First-principles data

Task: estimate the HSE06 result for FeGa3 [P42/mnm, No. 136].
Answer: calculated least direct gap 1.53 eV

Task: estimate the B3LYP result for Tl3AsSe3 [R3m] (on the r2SCAN+rVV10 structure) (remark: it relaxed far from the starting structure).
Answer: calculated least direct gap 1.54 eV
Measurements on it find a band gap of 1.3 eV.

Q: What does SCAN give for layered LiVO2?
A: The calculated least direct gap is 0.89 eV.

Q: What does PBE+D3 give for pyrope garnet Mg3Al2Si3O12?
A: The calculated least direct gap is 5.19 eV.
Experimentally, it has a band gap of 8.7 eV (pyrope, 300 K, normal-incidence specular reflectance).

Task: estimate the PBE0 result for monoclinic SrCrO4.
Answer: calculated least direct gap 5.23 eV

Q: What does HSE06 with spin-orbit coupling give for B3 AlP (single point on the r2SCAN geometry)?
A: The calculated least direct gap is 4.13 eV.
In experiments on it, the smallest direct gap is 3.62 eV.

Q: What does r2SCAN+rVV10, corrected for spin-orbit coupling give for Ba2InSbSe5 [Cmc21, No. 36]?
A: The calculated least direct gap is 1.57 eV.

Task: estimate the DD-RSH-CAM with spin-orbit coupling result for gamma-CsPbI3 [Pnma, No. 62] (structure relaxed with r2SCAN+rVV10).
Answer: calculated least direct gap 1.74 eV

Q: What does HSE06 give for CsSc(SeO3)2 [Pnma, No. 62]?
A: The calculated least direct gap is 5.91 eV.
As measured, it has an optical gap of 5.2 eV (298 K, UV-vis diffuse reflectance).

Q: What does GGA-PBEsol give for ZnSc2S4 [Fd-3m, No. 227]?
A: The calculated least direct gap is 0.38 eV.
Experiment gives it an optical gap of 2.1 eV (at 300 K, by optical measurement).

Task: estimate the G₀W₀@HSE06 result for rock-salt BaSe [Fm-3m, No. 225] (structure relaxed with r2SCAN+rVV10).
Answer: calculated least direct gap 4.03 eV
Experimentally, it has a smallest direct gap of 3.66 eV (NaCl structure, 2 K, at X).

Task: estimate the HSE06+D3 result for tetragonal scheelite BiVO4.
Answer: calculated least direct gap 3.41 eV

Q: What does rVV10 give for La2ZrS5 [Pnma, No. 62]?
A: The calculated least direct gap is 1.13 eV.

Q: What does B3LYP give for MgSiO3 ilmenite?
A: The calculated least direct gap is 8.48 eV.
Measurements on MgSiO3 (enstatite, Pbca) find a band gap of 8.8 eV (300 K, normal-incidence specular reflectance).

Q: What does DD-RSH-CAM with spin-orbit coupling give for Tl2S [R3] (on the r2SCAN+rVV10 structure)?
A: The calculated least direct gap is 1.31 eV.
In experiments on it, the band gap is 1.12 eV (anti-CdI2-type superstructure, optical absorption).

Q: What does G₀W₀@r2SCAN give for CaNb2O6 [Pbcn] (on the r2SCAN structure)?
A: The calculated least direct gap is 5.89 eV.